Computed values

1. GeSiO4(110) slab (space group C2221, orthorhombic), 5.0 Å slab: DFT-r2SCAN E_vac − E_CBM 3.65 eV
2. Li2LuCl5 (space group I4/m), (100) surface, 8.1 Å film: HSE06@PBE E_vac − E_CBM 3.29 eV
3. Hg2ZnTe3 (space group Imm2), (010) surface, 20.6 Å film: DFT-PBEsol E_vac − E_CBM 4.76 eV
4. Cd3SeTe2(100) slab (space group Imm2, orthorhombic), 6.8 Å slab: HSE06@PBE E_vac − E_CBM 3.56 eV
5. TiHfO4(100) slab (space group I-4m2, tetragonal), 5.9 Å slab: DFT-PBE E_vac − E_CBM 4.09 eV
6. tetragonal HfO2(100) slab, 8.9 Å slab: HSE06@PBE E_vac − E_CBM 1.43 eV [experimental value: HfO2 (phase not stated): electron affinity = 2.5 eV]
7. GeCrTe3, 2D form: DFT (LDA) E_vac − E_CBM 4.90 eV
8. GeSi2N4(010) slab (space group P21/m, monoclinic), 4.4 Å slab: PBE+D3(BJ) E_vac − E_CBM 5.27 eV
9. AcN(10-10) slab (space group P63mc, hexagonal), 3.7 Å slab: DFT-PBEsol E_vac − E_CBM 1.80 eV
10. NbGaC2(10-10) slab (space group P63mc, hexagonal), 5.9 Å slab: DFT-PBEsol E_vac − E_CBM 2.99 eV
11. ZnCdTe2(11-20) slab (space group P3m1, trigonal), 9.0 Å slab: DFT-PBEsol E_vac − E_CBM 3.77 eV
12. YScInN3 (space group P3m1), (11-20) surface, 10.1 Å film: DFT-HSE06 E_vac − E_CBM 2.28 eV
13. LuScAlN3 (space group Imm2), (010) surface, 6.8 Å film: DFT-r2SCAN E_vac − E_CBM 2.62 eV
14. 6R-PbI2, 2D form, 1-layer: DFT (LDA) E_vac − E_CBM 3.92 eV
15. NbScP2Br2 (space group Pm, monoclinic), 2D form, 2L: PBE+D3(BJ) (remark: doubtful) E_vac − E_CBM 4.77 eV
16. ε-MoO3, 2D form, 2L: HSE06@PBE E_vac − E_CBM 6.30 eV [experimental value: MoO3 (Pnma): electron affinity = 6.4 eV]
17. α-quartz SiO2(0001) slab (space group P3221, trigonal), 10.9 Å slab: PBE+D4 E_vac − E_CBM 4.57 eV [experimental value: SiO2 (phase not stated): electron affinity = 0.9 eV]
18. In2PAs (space group I-42d), (110) surface, 17.2 Å film: DFT-PBE E_vac − E_CBM 4.41 eV
19. ZrHf3S8 (space group P2/m, monoclinic), 2D form, 1-layer: HSE06@PBE E_vac − E_CBM 4.78 eV
20. W2Se3Te (space group Pmn21, orthorhombic), 2D form, 2L: HSE06@PBE (remark: doubtful) E_vac − E_CBM 3.03 eV
21. monoclinic Ga2O3(100) slab, 11.9 Å slab: HSE06@PBE E_vac − E_CBM 4.42 eV [experimental value: electron affinity = 4 eV (single crystal, (100) face, photoemission spectroscopy)]
22. SnSiO4(100) slab (space group Pmn21, orthorhombic), 8.9 Å slab: PBE0@PBE E_vac − E_CBM 5.18 eV
23. wurtzite CdO (space group P63mc), (10-10) surface, 9.3 Å film: DFT-r2SCAN E_vac − E_CBM 5.13 eV
24. GeSb2Te4 (space group R3m, rhombohedral), 2D form, 1-layer: rev-vdW-DF2 (remark: doubtful) E_vac − E_CBM 4.94 eV